Computed values

r2SCAN run on tetragonal PbSe2 (lead diselenide) in I4/mcm, no. 140, bismuth substitutional on lead, substituted fraction x = 1/8 finished: calculated gap between the highest occupied and lowest unoccupied levels = 0.000 eV
HSE06 run on monoclinic Cd4 Pb1 S3 Se2 in C2/m, no. 12, zinc substitutional on cadmium (next to 3 S and 3 Se), substituted fraction x = 1/12 finished: calculated largest E_g near the Fermi energy = 1.175 eV, calculated gap between the highest occupied and lowest unoccupied levels = 1.175 eV
DSH run on Ta2O5 in Pmmn, Ge substituting for O (site 1 of 3), 2.5% Ge (remark: doubtful) finished: calculated largest E_g near the Fermi energy = 1.855 eV; vs experiment: undoped Ta2O5 (phase not stated): band gap 4.0 eV (approximate)
rMS-RPBEl run on 2H β-gallium(II) selenide, beryllium substitutional on gallium, substituted fraction x = 1/16 (remark: doubtful) finished: net μ_spin per cell = 0.222 μB, maximum local spin moment = 0.021 μB
r2SCAN run on Sc2PAs in R-3m, N substituting for P, 1 in 13 finished: substitution energy E_sub = 0.9 eV
PBEsol run on TaNb3Pt12 in Fmm2 finished: ΔE_f = -0.7 eV per atom
rVV10 run on triclinic B3 K1 S5 in P1, no. 1, gallium substitutional on boron (site 2 of 3), substituted fraction x = 1/12 (remark: doubtful: it includes the strain energy of another functional's geometry) finished: substitution energy E_sub = 0.1 eV
MACE-MPA-0 (machine-learned potential) run on CaPbSn2Te2S2 in Imma finished: atomic volume = 30 A^3/atom
PET-OMat-S (machine-learned potential) run on CuAlSeTe in I212121 finished: ΔE_f = -0.5 eV per atom
HSE06 run on monoclinic Cd1 Cu2 Ge1 S1 Se3(010) surface in Cm, no. 8, d_slab = 16.0 Å finished: surface energy per unit area = 0.5 J m-2
r2SCAN run on monoclinic Hf2 N2 Ti1(001) surface in C2/m, no. 12, d_slab = 11.3 Å finished: surface energy per unit area = 2.5 J m-2
PBEsol run on orthorhombic Mn1 Pt2 Zn8(010) surface in Immm, no. 71, d_slab = 3.5 Å (remark: not the ground state) finished: work function φ = 4.3 eV
r2SCAN run on CuGe4 in P3121 finished: D(E) averaged from about 0.4 eV below to about 0.4 eV above E_F = 0.391 states/eV per atom
HSE06 run on orthorhombic Bi2 Ca1 In2 Sn1(110) surface in Pmc21, no. 26, d_slab = 12.7 Å finished: work function φ = 3.2 eV
r2SCAN run on In8SeS7 in Pm, O substituting for S (site 4 of 7), 1 in 14 finished: substitution energy E_sub = -1.1 eV
LDA run on linzhiite (iron disilicide), (101) face, d_slab = 11.9 Å finished: work function φ = 4.8 eV; vs experiment: FeSi2 (Cmce): work function 4.7 eV (film, ultraviolet photoelectron spectroscopy)
r2SCAN run on tetragonal Hf1 O6 Ta1 V1 in P42nm, no. 102 finished: atomic volume = 12 A^3/atom
r2SCAN run on tetragonal RuO2 (ruthenium(IV) oxide) in P42/mnm, no. 136, phosphorus substitutional on ruthenium, x_P = 12.5% finished: D(E) averaged from about 0.4 eV below to about 0.4 eV above E_F = 0.584 states/eV per atom
r2SCAN run on tetragonal Hf2 Pt2 Sc1 in P4/mbm, no. 127, magnesium substitutional on scandium, substituted fraction x = 1/6 finished: substitution energy E_sub = 0.1 eV
HSE06 run on N3 Sc2 Zr2, (001) surface slab, thickness ≈ 11 Å, indices referred to the ordered cell, Hf substituted for the outermost Zr finished: calculated band gap E_g = 0.0 eV
HSE06 run on tetragonal Mo2 Nb1 V5 in I4/mmm, no. 139, neutral niobium antisite on the vanadium site (next to 8 V), 32-site supercell, all Δμ = 0 relative to the elemental phases (remark: doubtful: it includes the strain energy of another functional's geometry) finished: formation enthalpy = 0.0 eV
r2SCAN run on orthorhombic Al2 In1 P2 Sb1(010) surface in Imm2, no. 44, d_slab = 12.4 Å finished: calculated band gap E_g = 0.4 eV
r2SCAN run on Hf2Te3Se5 in Pm finished: theoretical density = 6.776 g/cm^3, average nearest-neighbour interatomic distance = 2.671 angstrom, unit cell dimension a = 6.152 angstrom, unit-cell parameter b = 7.100 angstrom, length of lattice vector c = 6.367 angstrom, conventional-cell β = 91.28 degrees
r2SCAN run on monoclinic Br1 H1 O1 Rb2(100) surface in P21/m, no. 11, d_slab = 13.1 Å finished: valence band maximum below the vacuum level = 4.4 eV
PBEsol run on tetragonal N5 Nb4 in I4/m, no. 87, sulfur substitutional on nitrogen (4-fold site), substituted fraction x = 1/20 finished: D(E) averaged from about 0.4 eV below to about 0.4 eV above E_F = 0.323 states/eV per atom
r2SCAN+SOC run on trigonal Al3 Cu1 Si2 Zr3 in P31m, no. 157, neutral zirconium antisite on the copper site, supercell of 54 atoms finished: D(E) averaged from about 0.4 eV below to about 0.4 eV above E_F = 0.473 states/eV per atom
PET-MAD-S 1.6 (machine-learned potential) run on tetragonal Pt1 Si2 Ti2(100) surface in P4/mbm, no. 127, d_slab = 15.4 Å finished: surface energy per unit area = 2.1 J m-2
PBEsol+D3(BJ) run on InTeS in P21/c (remark: doubtful: it includes the strain energy of another functional's geometry) finished: ΔE_f = -0.4 eV per atom
HSE06 run on rhombohedral Mg1 Pd2 Sr1(11-20) surface in R-3m, no. 166, d_slab = 4.5 Å finished: calculated band gap E_g = 0.0 eV
PBEsol run on CsRbGd2Se4 in P2/m finished: atomic volume = 31 A^3/atom
LDA run on tetragonal Bi1 In9 Sn2 in P4/mmm, no. 123, neutral missing indium atom (site 4 of 4), supercell of 24 atoms finished: D(E) averaged from about 0.4 eV below to about 0.4 eV above E_F = 0.511 states/eV per atom
r2SCAN run on tetragonal Ir4 Mn1(110) surface in I4/m, no. 87, d_slab = 12.7 Å (remark: not the ground state) finished: calculated band gap E_g = 0.0 eV